| Formula | Space group | Case | Method | Cell volume per atom [Å^3/atom] | experiment |
|---|---|---|---|---|---|
| CrSI | Pmmn, orthorhombic | - | rev-vdW-DF2 | 25.2 | - |
| CoNiV2Sb4 | P-3m1, trigonal | under biaxial strain of +0.75% in the (0001) plane | r2SCAN | 18.3 | - |
| Sn3SeTe2 | I4/mmm, tetragonal | +1% [001] uniaxial strain | WC | 30.4 | - |
| GeAs2Te4 | R-3m | +2% uniaxial strain along [11-20] | rev-vdW-DF2 | 28.0 | - |
| MnFe3Co2Ni2 | Amm2, orthorhombic | at 20 gigapascals | MACE-MPA-0 (machine-learned potential) | 10.3 | - |
| PtAu8 | I4/mmm, tetragonal | - | HSE06 | 17.3 | - |
| MnPt7 | I4/mmm, tetragonal | - | PET-OMat-S (machine-learned potential) | 15.4 | - |
| In3Ga2N4As | I-4m2, tetragonal | - | PET-OMat-S (machine-learned potential) | 16.3 | - |
| SrPb2SnTe3S | Pm, monoclinic | -1% [100] uniaxial strain | r2SCAN | 33.6 | - |
| YPt2Ge2 | P4/nmm | at 9 GPa | r2SCAN | 17.3 | - |
| SrV2MoO8 | C2/m | -1.5% biaxial strain in the (010) plane | r2SCAN | 14.8 | - |
| MgHgZn2Te4 | R3m, rhombohedral | - | MACE-MPA-0+D3(BJ) (machine-learned potential) | 31.4 | - |
| PdPtB | P2/m | - | PBEsol | 12.7 | - |
| LiLaPd | P-62m, hexagonal | - | r2SCAN | 22.5 | - |
| Ca3SnO5 | I4/mcm, tetragonal | - | rigid-ion Morse (force field) | 14.0 | - |
| AlGaSSe2 | Cc, monoclinic | - | PBEsol | 23.6 | - |
| La2Lu2Ge2O | I4/mmm, tetragonal | - | PBEsol | 22.6 | - |
| SbSe2 | P-3m1, trigonal | - | r2SCAN+D3(BJ) | 26.4 | - |
| HgZn5STe3Se2 | Pm, monoclinic | - | HSE06 | 26.3 | - |
| TiAl2 | Cmmm | at 1.5 GPa | PBEsol | 15.4 | TiAl2 (Cmmm) at ambient pressure: volume = 16.09 Å³/atom (diffraction) |
| CsO2Cl | Cmcm, orthorhombic | under biaxial strain of +3% in the (100) plane | r2SCAN | 23.6 | - |
| Ge2H4O2SSe | Pc | at 3 GPa | r2SCAN+D3(BJ)-ATM | 12.8 | - |
| Re3Se2Te4 | P-6m2 | - | rVV10 | 25.8 | - |
| MgHg2Zn3Te6 | P3m1, trigonal | - | SevenNet-l3i5 (machine-learned potential) | 32.9 | - |